First-principles data

formula & symmetry & case & functional & remark & result & experimental value \\
\hline
Al5 Sb3 Te3 & I2_12_12_1, No. 24 & - & r2SCAN+rVV10 & - & net magnetic moment 0.0 μB/atom & - \\
Ni1 Pt3 Ru3 & Pnma, No. 62 & - & DFT (r2SCAN) & - & bulk modulus 273 GPa & - \\
Li1 Nb1 O2 & P6_3/mmc, No. 194 & - & DFT (r2SCAN) & - & volume 10 Å³/atom & volume = 9.66 Å³/atom (diffraction) \\
C12 Ge1 Si11 & P3m1, No. 156 & - & hybrid DFT (HSE06) & - & calculated band gap with spin-orbit coupling 2.24 eV & - \\
Ba2 O12 Re2 W1 & P-1, No. 2 & - & DFT (r2SCAN) & - & calculated band gap 3.8 eV & - \\
Al4 Cr3 Mn1 O12 & P-1, No. 2 & ion: Cu, by: interstitial, directions: 1 & r2SCAN+U (on a learned potential's structures, which DFT didn't relax again where its forces were small, with any size correction from that potential's own relaxations) & - & migration barrier for interstitial Cu along the easiest path 2.51 eV & - \\
Al1 Cd2 Pt5 Si7 & Imm2, No. 44 & - & DFT (r2SCAN) & - & shear modulus 34 GPa; Young's modulus 96 GPa & - \\
Ba1 I1 O6 Rb3 & R-3c, No. 167 & - & hybrid DFT (HSE06) & - & calculated least direct gap 3.63 eV & - \\
Al5 N9 Sn7 Ti18 & Cm, No. 8 & - & DFT (PBEsol) & - & shear modulus 87 GPa; Young's modulus 218 GPa & - \\
D03 Fe3Si & - & - & DFT (r2SCAN) & - & elongation of the equilibrium shape 1; flatness of the equilibrium shape 1; mean surface energy of the equilibrium shape 2.22 J/m²; formation energy of a 5 nm particle -0.013 eV per atom; sphericity of the equilibrium shape 0.97 & - \\
Be12 Cu8 Sc4 Zn3 Zr2 & C2/m, No. 12 & (001) face & DFT (r2SCAN) & - & surface energy 1.9 J/m2 & - \\
defect pyrochlore CsTaTeO6 & Imma, No. 74 & - & DFT (r2SCAN) & - & density 6.49 g/cm³; energy above competing phases -83 meV/atom; cohesive energy 5.28 eV/atom & - \\
Pb1 Sr1 Te2 & P4/mmm, No. 123 & - & r2SCAN+rVV10 & - & net magnetic moment 0.0 μB/atom & - \\
Y2MgTe4 & Pnma & (210) surface & r2SCAN+rVV10 & - & surface energy 0.6 J/m2 & - \\
Hf2 Ta1 W3 & P6_3/mmc, No. 194 & (11-22) face & DFT (r2SCAN) & - & surface energy 2.9 J/m2 & - \\
HfTiCu & P63/mmc & - & DFT (r2SCAN) & - & formation energy 0.0 eV/atom & - \\
WO2 & P42/mnm & (101) surface & r2SCAN+U & - & surface energy 1.5 J/m2 & - \\
Nb4 S9 & R3m, No. 160 & - & r2SCAN+rVV10 & the magnetic order is undecided & net magnetic moment 0.0 μB/atom & - \\
Cs1 O6 Ta1 W1 & P4_122, No. 91 & - & DFT (r2SCAN) & - & formation energy -2.7 eV/atom & - \\
As13 Ho14 Si3 & P-6m2, No. 187 & - & DFT (r2SCAN) & - & volume 23 Å³/atom & - \\
Se3 Sn2 & C2/m, No. 12 & - & r2SCAN+rVV10 & - & formation energy -0.4 eV/atom & - \\
Ba7 In1 O64 Se8 V16 & Pmn2_1, No. 31 & - & DFT (r2SCAN) & the magnetic order is undecided & net magnetic moment 0.0 μB/atom & - \\
O5 V2 & P4_2/mbc, No. 135 & - & r2SCAN+U & - & volume 15 Å³/atom & O5 V2 (Pmmn): volume = 12.80 Å³/atom (292 K, diffraction) \\
Ag1 Rb1 S2 Se1 Zr1 & P2_1/m, No. 11 & gap: HSE06, wavelength: 589, thickness: 500 & an independent-particle absorption spectrum (r2SCAN, shifted to HSE06's gap) & - & calculated height of the onset of absorption above the band gap 0.91 eV; refractive index at 589 nm 2.89; birefringence at 589 nm 0.517 & - \\
Cu1 O3 Zr1 & P2_1/c, No. 14 & - & r2SCAN+U+rVV10 & - & density 6.15 g/cm³; energy above competing phases 113 meV/atom & - \\
Gd3 Hf1 N1 O5 & Cmc2_1, No. 36 & (010) face & DFT (r2SCAN) & - & surface energy 1.3 J/m2 & - \\
B4 Ni1 Sc1 & Cmmm, No. 65 & - & DFT (r2SCAN) & - & volume 9 Å³/atom & B4 Ni1 Sc1 (Pbam): volume = 8.84 Å³/atom (diffraction) \\
Mo15As11 & Cm & (10-1) surface & DFT (r2SCAN) & - & surface energy 1.1 J/m2 & - \\
CeBiHf6Si8O32 & I-4 & - & DFT (r2SCAN) & - & bulk modulus 231 GPa & - \\
Se2 Si1 & I-42d, No. 122 & - & DFT (r2SCAN) & - & formation energy -0.5 eV/atom & Se2 Si1 (phase not stated): formation enthalpy = -177.6 kJ/mol (single crystal, 298.15 K, fluorine combustion calorimetry) \\
stannite Ag2CdGeSe4 & - & - & DFT (PBEsol) & - & volume 26 Å³/atom & - \\
LaGdO3 & P3m1 & - & DFT (r2SCAN) & - & formation energy -3.7 eV/atom & - \\